Al7Ag [Fm-3m, #225] by vdW-DF -> volume 17.4 Å³/atom
dinickel boride [I4/mcm, #140], -0.5% uniaxial strain along [001] by PET-OMAD-S (machine-learned potential) -> energy relative to the unstrained cell 0.186 meV/atom, uniaxial stress, positive in tension -1.395 GPa
V3TaTi2C4 [P-3m1, #164], at 16 GPa by r2SCAN+rVV10 -> volume 10.8 Å³/atom
AuTi4Hf2Sb [Pm, #6] by PET-OMat-S (machine-learned potential) (remark: without LO-TO splitting) -> top optical phonon 292 cm-1
ZnAg2Sm [C2/c, #15] by PBEsol -> volume 20.5 Å³/atom
Co [P4132], -3.6% biaxial strain in the (001) plane by EAM (force field) -> energy relative to the unstrained cell 21.77 meV/atom, mean in-plane stress, positive in tension -8.460 GPa
CGe13Si2 [P3m1, #156], +2% biaxial strain in the (0001) plane by HSE06 -> density of states within about 0.4 eV of the Fermi level 0.043 states/eV per atom
Sc4SrBaO8 [P-31m, #162] by HSE06+BSE -> refractive index at 589 nm with excitons 1.980
Ta5Zr3N6 [C2/m, #12], on the lattice of Ta5Nb3N6 by PBEsol -> density of states within about 0.4 eV of the Fermi level 0.412 states/eV per atom, shear modulus (Hill average) 154.9 GPa, Young's modulus (Hill average) 405.4 GPa, Poisson's ratio (Hill average) 0.308, longitudinal speed of sound in a polycrystal 6.588 km/s, transverse speed of sound in a polycrystal 3.467 km/s
IrBa2O6 [Fm-3m, #225], +3% biaxial strain in the (110) plane by r2SCAN -> volume 15.7 Å³/atom
CuPd6Nb [Amm2, #38], +3% biaxial strain in the (010) plane, other dimensions held by HSE06 -> density of states within about 0.4 eV of the Fermi level 0.460 states/eV per atom, energy relative to the unstrained cell 30.15 meV/atom, mean in-plane stress, positive in tension 10.01 GPa
GaCrVC [P3m1, #156], P3m1 order with 17% unlike pairs by PBEsol -> energy of formation -0.40 eV/atom
carbon disulphide [Pbcn, #60] by HSE06+D3 -> calculated band gap 4.07 eV
GaAu [Pnma, #62] by HSE06 (remark: doubtful: it relaxed to a cell whose proportions differ from the given one's by over 8%) -> volume 17.8 Å³/atom; vs measured: volume 17.14 Å³/atom (diffraction)
NbTiAs [P4/nmm, #129] by optB88-vdW -> energy of formation -0.45 eV/atom
SnBaLi2O4 [I-42m, #121] by rigid-ion Morse (force field) (remark: without LO-TO splitting) -> top optical phonon 688 cm-1
InGa3AsSb3 [Amm2] by r2SCAN (remark: doubtful: two programs disagree under PBEsol) -> volume 28.8 Å³/atom
SnMgS2 [P4/nmm, #129], on the lattice of MgSnSe2 by HSE06 -> calculated smallest direct gap 1.728 eV, median energy of the optical transitions 4.129 eV
Ta3WB3 [R3m], at 3 GPa by MGGAC -> density of states within about 0.2 eV of the Fermi level 0.370 states/eV per atom
η-Sn4Au [Ccce, #68], +2.4% uniaxial strain along [100] by r2SCAN -> volume 25.7 Å³/atom; vs measured: unstrained Sn4Au (Aea2): volume 24.84 Å³/atom (diffraction)
CuSnBaSe3 [P21/m, #11], -2% biaxial strain in the (010) plane by r2SCAN -> volume 26.5 Å³/atom
AuCaAs [P63mc, #186] by PBEsol -> energy of formation -0.89 eV/atom
Cu2GeSb2 [I-42d, #122] by r2SCAN -> density of states within about 0.2 eV of the Fermi level 0.111 states/eV per atom
Al2Rh [I4/mmm, #139] by PBEsol -> density of states within about 0.2 eV of the Fermi level 0.291 states/eV per atom, mean Fermi velocity 5.997 10⁵ m/s
ZnAu5Sr [I-4m2, #119] by TM -> density of states within about 0.2 eV of the Fermi level 0.394 states/eV per atom
Hf2TiNi4Ge4 [Immm], -0.8% uniaxial strain along [010] by HSE06 -> volume 14.3 Å³/atom
BaAs [P63/mmc, #194] by PBEsol -> volume 34.0 Å³/atom
AlAg2SbSe4 [Cmme, #67] by PET-MAD-S 1.6 (machine-learned potential) -> lowest optical phonon at the zone centre (negative if imaginary) -161.4 cm⁻¹
zirconium molybdate [P-3m1, #164], at 1.5 GPa by r2SCAN+rVV10 -> volume 13.4 Å³/atom; vs measured: ZrMo2O8 (C2/c) at ambient pressure: volume 13.00 Å³/atom (diffraction)
Cu2AgCl4 [P-42m, #111] by r2SCAN-L (remark: doubtful: the average over energy may be far from the value at the Fermi level itself, and can even change the other way) -> density of states within about 0.2 eV of the Fermi level 1.156 states/eV per atom
4H-germanium, +2% uniaxial strain along [0001] by PET-MAD-S 1.6 (machine-learned potential) -> energy relative to the unstrained cell 3.469 meV/atom, uniaxial stress, positive in tension 2.353 GPa
Sn7S6Se [R-3, #148] by mBEEF -> volume 25.2 Å³/atom